Calculated properties

Crystal  Space group  Method  Calculated E_g^dir [eV]  lab value
Sr3Sc2Ag2O5Se2  I4/mmm  DFT-HSE06  2.340  band gap 2.4 eV (polycrystal, 295 K, diffuse reflectance)